{"compound": "cubic PtMn3C", "space_group": "#221", "method": "r2SCAN", "formation enthalpy [eV per atom]": -0.34}
{"compound": "monoclinic NaB2F7", "space_group": "#15", "system": "no spin", "method": "PBE", "formation enthalpy [eV per atom]": -2.90}
{"compound": "K3Cu8Se6", "space_group": "C2/m", "method": "r2SCAN", "formation enthalpy [eV per atom]": -0.56}
{"compound": "rhombohedral GdFeN6H12", "space_group": "#148", "method": "r²SCAN+rVV10", "formation enthalpy [eV per atom]": -0.42}
{"compound": "tetragonal Re4Nb3TiC2", "space_group": "#99", "method": "r2SCAN", "formation enthalpy [eV per atom]": -0.42}
{"compound": "orthorhombic CdKRbBr4", "space_group": "#63", "method": "r2SCAN", "formation enthalpy [eV per atom]": -1.57}
{"compound": "monoclinic TiHfSr2O6", "space_group": "#7", "method": "r2SCAN", "formation enthalpy [eV per atom]": -3.54}
{"compound": "tetragonal CoFe3As2", "space_group": "#99", "method": "r2SCAN", "formation enthalpy [eV per atom]": -0.03}
{"compound": "monoclinic Fe2CuLiS4", "space_group": "#7", "method": "r2SCAN", "formation enthalpy [eV per atom]": -0.74}
{"compound": "hexagonal SnMgNa2", "space_group": "#194", "method": "PBE", "formation enthalpy [eV per atom]": -0.21}
{"compound": "cubic lanthanum cobaltate", "space_group": "#221", "measured": "LaCoO3 (R-3c): formation enthalpy = -1232 kJ/mol (powder, 298.15 K, acid solution calorimetry)", "method": "r²SCAN+U", "formation enthalpy [eV per atom]": -2.51}
{"compound": "monoclinic ScCCl", "space_group": "#12", "method": "r²SCAN+rVV10", "formation enthalpy [eV per atom]": -1.44}
{"compound": "orthorhombic lithium aluminum diselenide", "space_group": "#26", "method": "HSE06", "formation enthalpy [eV per atom]": -1.23}
{"compound": "Rb3Mo2I9", "space_group": "R3m", "method": "r²SCAN+rVV10", "formation enthalpy [eV per atom]": -0.94}
{"compound": "Li2NiFe2O5", "space_group": "C2/m", "method": "r²SCAN+U", "formation enthalpy [eV per atom]": -1.79}
{"compound": "tetragonal Mn2K2OSe2", "space_group": "#139", "method": "r²SCAN+rVV10", "formation enthalpy [eV per atom]": -1.41}
{"compound": "rhombohedral WCrF6", "space_group": "#148", "method": "r2SCAN", "formation enthalpy [eV per atom]": -2.67}
{"compound": "orthorhombic CrMnTlO4", "space_group": "#59", "method": "r²SCAN+rVV10", "formation enthalpy [eV per atom]": -1.96}
{"compound": "trigonal Pb2TlNaF6", "space_group": "#156", "method": "r2SCAN", "formation enthalpy [eV per atom]": -2.44}
{"compound": "tetragonal copper gallium ditelluride", "space_group": "#115", "measured": "CuGaTe2 (I-42d): formation enthalpy = -168.2 kJ/mol", "method": "r²SCAN+rVV10", "formation enthalpy [eV per atom]": -0.31}
{"compound": "RaCo2ThO6", "space_group": "P4/mmm", "system": "no spin", "method": "r2SCAN", "formation enthalpy [eV per atom]": -2.36}
{"compound": "triclinic Pd3BrCl5", "space_group": "#2", "method": "r²SCAN+rVV10", "formation enthalpy [eV per atom]": -0.62}
{"compound": "tetragonal sodium yttrium double molybdate", "space_group": "#89", "method": "r2SCAN", "formation enthalpy [eV per atom]": -2.58}
{"compound": "trigonal VLiSe2", "space_group": "#164", "method": "r²SCAN+rVV10", "formation enthalpy [eV per atom]": -1.16}